Computed values

PbCd2S3 (space group Imm2) by HSE06 -> computed lowest direct bandgap 2.680 eV
HfZrO4 (space group P-4m2), 1 + 1 superlattice by HSE06+BSE -> n_BSE(589 nm) 2.353
distrontium cuprate (space group Immm), under uniaxial strain of -1% in the [001] direction by HSE06 -> mean atomic volume 14.4 Å³ per atom [experiment: unstrained Sr2CuO3 (Immm): volume = 14.54 Å³/atom (diffraction)]
Nb5Ag (space group Cmmm) by PBEsol -> mean atomic volume 17.4 Å³ per atom
NbWMo4 (space group P3m1) by PET-MAD-S 1.6 (machine-learned potential) -> formation energy per atom -0.02 eV/atom
Sb4O7 (space group P-1) by PBEsol -> orientationally averaged effective hole mass (harmonic average) 1.624 m_0, Hill shear modulus 38.35 GPa, VRH Young's modulus 92.26 GPa, νH 0.203, longitudinal acoustic velocity (polycrystalline average) 4.072 km s⁻¹
CuAu-ordered GaAlAs2 (space group P-4m2), at a pressure of 1 GPa by GFN1-xTB (tight binding) -> mean atomic volume 22.4 Å³ per atom
PbB2GeO6 (space group R-3) by PBEsol -> mean atomic volume 11.0 Å³ per atom
SrZrF6 (space group Fm-3m) by r2SCAN (remark: doubtful) -> orientationally averaged effective hole mass (harmonic average) 6.125 m_0
B3N2P (space group I-4m2), +0.75% biaxial strain in the (110) plane by LDA (VWN) -> computed lowest direct bandgap 1.585 eV
Rb2SrSnPbSe4 (space group Cm) by LDA (remark: doubtful) -> orientationally averaged effective hole mass (harmonic average) 0.744 m_0
AuFeI4 (space group I-4), cell parameters taken from AgFeI4 by r2SCAN -> magnetization M 0.83 Bohr magnetons per atom
chalcopyrite cadmium germanium arsenide by HISS -> computed lowest direct bandgap 0.903 eV [experiment: band gap = 0.53 eV]
Ta2Nb (space group I4/mmm) by PBEsol -> bulk modulus 200 GPa
Ba4CoCuAg2N2 (space group I4/mmm) by PBEsol -> lowest Γ-point phonon frequency excluding acoustic modes (imaginary reported as negative) -29.70 1/cm
Sn3Ge4C (space group P3m1) by SevenNet-0 (machine-learned potential) (remark: doubtful: it relaxed to a cell whose proportions differ from the given one's by over 8%) -> lowest Γ-point phonon frequency excluding acoustic modes (imaginary reported as negative) 14.01 1/cm
AlInSbBi (space group Pmm2), under biaxial strain of -2.4% in the (010) plane by r2SCAN (remark: doubtful: the gap is so narrow that the bands may be crossed or inverted) -> computed lowest direct bandgap 0.024 eV
MoGeP (space group P4/nmm) by PET-MAD-S 1.6 (machine-learned potential) -> Hill shear modulus 84.66 GPa, VRH Young's modulus 216.1 GPa, elastic tensor component C11 256.3 GPa, elastic tensor component C12 112.1 GPa, elastic tensor component C13 90.70 GPa, elastic tensor component C33 360.6 GPa
ZnCu4S4Te (space group I-4) by PBEsol (remark: without LO-TO splitting) -> highest phonon wavenumber at q = 0 (without LO–TO splitting) 337 1/cm
Rb2SeCl4IBr (space group I4mm) by PBEsol -> highest Γ-point phonon frequency of the simulation cell 264.5 1/cm
ScZnIn (space group F-43m) by HSE12s -> computed band-gap energy 0.00 eV
CaY2Pt3 (space group P4/mmm), on the lattice of CaSc2Pt3 by HSE12s+SOC -> DOS within ~0.2 eV of EF 0.386 states/eV per atom
CdSnSe (space group P3m1) by LDA -> mean atomic volume 24.4 Å³ per atom
Cd5ZnSe3STe2 (space group Cm) by Stillinger-Weber (force field) -> S-wave velocity of the polycrystalline material 2.259 km s⁻¹, elastic Debye temperature θD 245.7 K